Calculations on NbTe4 (space group P4/mcc) (+0.75% [001] uniaxial strain) with TM yield a cell volume per atom of 28.8 Å³ per atom. Experimentally, unstrained NbTe4 (P4/mcc) has a volume of 28.88 Å³/atom (diffraction). With r2SCAN+rVV10, we obtain for Ta4ReTe10 (space group Cm) (-1% biaxial strain in the (001) plane) a length of lattice vector a of 20.04 Å, a b of 3.617 Å, a c-axis length of 11.05 Å, a mass density of 9.126 g/cm3, a mean distance to the closest neighbouring atom of 2.748 Å and a minimum first-shell coordination distance d_min of Re of 2.696 Å. With DFT-r2SCAN, we obtain for IrO2 (space group Pa-3) (-3% biaxial strain parallel to (001)) an electronic DOS in a window of about ±0.4 eV centered on the Fermi energy of 0.609 states/eV per atom, a strain energy of 28.93 meV atom⁻¹ and an average in-plane stress (tensile positive) of -15.63 GPa. With HSEsol, we obtain for Ti3C2Si (space group P63/mmc) (+1% biaxial strain in the (10-10) plane) a calculated band gap of 0.00 eV. In experiments on unstrained Ti3C2Si (P63/mmc), the band gap is 0 eV (a metal, no gap). Calculations on Ba3RhC3N3 (space group P63/m) with DFT-HSE06 yield a calculated direct band gap of 1.562 eV. With DFT-r2SCAN, we obtain for orthorhombic Bi2Se3 (space group Pnma) (+0.75% biaxial strain in the (001) plane) a longest Se–X distance (X = first-shell neighbor) of 3.215 Å and an out-of-plane strain normal to (001) of -0.524 %. Calculations on Nb3Mn5Co3Zn (space group P3m1) with DFT-PBEsol yield a lowest optical phonon frequency at Γ (imaginary shown as negative) of 107.0 cm^-1. With GFN1-xTB (tight binding), we obtain for IrPd7 (space group Fm-3m) a lowest optical phonon frequency at Γ (imaginary shown as negative) of 83.64 cm^-1. Calculations on C2N2S3 (space group Pnma) (at 4 GPa) with HSE06+D3 yield a longest S–X distance (X = first-shell neighbor) of 2.039 Å and a relative volume change of -21.51 %. With DFT-PBEsol, we obtain for LaOsSbO6 (space group P312) a mass density of 7.227 g/cm3, a mean distance to the closest neighbouring atom of 2.046 Å, a length of lattice vector a of 5.351 Å and a c-axis length of 5.068 Å. Calculations on Mg5Cd3 (space group Cmmm) with DFT (LDA) yield an electronic DOS in a window of about ±0.2 eV centered on the Fermi energy of 0.370 states/eV per atom. With rVV10, we obtain for C32H30O8S2 (space group P-1) (external pressure of 1 GPa) a longest C–X distance (X = first-shell neighbor) of 1.496 Å and a relative volume change of -5.683 %. Calculations on EuNiGe3 (space group I4mm) with DFT-PBEsol yield a net magnetization of 1.34 Bohr magnetons per atom. Experimentally, it has a saturation moment per atom of 1.4 μB (BaNiSn3-type tetragonal, single crystal, in a saturating field, 1.8 K, single-crystal magnetisation). With TASK, we obtain for Na4KI5 (space group R-3m) a calculated direct band gap of 6.748 eV. Calculations on ScCuOSe (space group R-3m) with DFT-PBEsol yield a harmonic average of the effective mass of holes over crystal directions of 0.535 m_e. With DFT-r2SCAN, we obtain for Y2GaAl4Si (space group Amm2) (+1.5% biaxial strain in (001), no Poisson relaxation) (remark: doubtful) a strain energy of 4.278 meV atom⁻¹. Calculations on YScO3 (space group Pnma) (+1.5% [100] uniaxial strain) with DFT-r2SCAN yield a strong-absorption onset (α = 10 μm⁻¹) of 5.379 eV, a reflectance at 589 nm of 12.94 %, a 589 nm refractive index of 2.124, a k at 589 nm of 0.000, a 193 nm refractive index of 2.824 and a k at 193 nm of 0.982. Calculations on ScOCl (space group Pmmn) with GW (G0W0@HSE06) yield a calculated band gap of 7.67 eV. Calculations on NiGe (space group P4/mmm) (cell parameters taken from NiSi) with DFT-PBEsol yield a bulk modulus B of 284 GPa. With SCAN+rVV10, we obtain for beta1-Cu3Al (-0.75% biaxial strain parallel to (110)) a cell volume per atom of 11.6 Å³ per atom. With DFT-PBEsol, we obtain for V4Mn3Ru (space group Pmmm) a cell volume per atom of 11.9 Å³ per atom. Calculations on CaMgPF (space group P4/nmm) with LDA (VWN) (remark: doubtful) yield a harmonic average of the effective mass of holes over crystal directions of 0.663 m_e. With DFT-r2SCAN, we obtain for Ni3Cu2 (space group R-3m) a heat of formation of 0.02 eV atom⁻¹. Calculations on Ir3Ni4 (space group C2/m) with PBEsol+DMFT yield a largest long-lived d-shell local moment in the paramagnetic state of 0.147 μ_B, a maximum short-time (τ = 0) d-shell moment of 1.058 μ_B and a quasiparticle mass enhancement factor m*/mb of 1.335. Calculations on CO2 (space group P42/mnm) with evGW0@r2SCAN yield a calculated band gap of 10.96 eV. Calculations on La2GaTe (space group Cmcm) with DFT-r2SCAN yield a cell volume per atom of 31.6 Å³ per atom. Calculations on TlCoCrO6 (space group P312) with SevenNet-0 (machine-learned potential) yield a lowest optical phonon frequency at Γ (imaginary shown as negative) of -53.44 cm^-1. Calculations on MgO (space group R3m) with DFT-PBEsol yield a calculated band gap of 3.45 eV. In experiments on MgO (rock-salt, Fm-3m), the band gap is 7.8 eV (approximate). With DFT-PBEsol, we obtain for MoAgPt (space group Cmmm) a bulk modulus B of 215 GPa. With PET-OMat-S+D3(BJ) (machine-learned potential), we obtain for NaCl (space group R3m) (-3% biaxial strain parallel to (11-20)) a cell volume per atom of 28.3 Å³ per atom. In experiments on unstrained NaCl (Fm-3m), the volume is 22.42 Å³/atom (295 K, diffraction). With DFT (LDA), we obtain for SnClF3 (space group Cmcm) (external pressure of 4 GPa) a cell volume per atom of 15.1 Å³ per atom. Calculations on BaSrCo4O8 (space group P-3) (+3% [0001] uniaxial strain) with DFT-PBEsol yield a length of lattice vector a of 5.211 Å, a c-axis length of 8.365 Å, a mass density of 4.969 g/cm3, a mean distance to the closest neighbouring atom of 1.945 Å, a minimum first-shell coordination distance d_min of Sr of 2.517 Å and a longest Sr–X distance (X = first-shell neighbor) of 2.517 Å.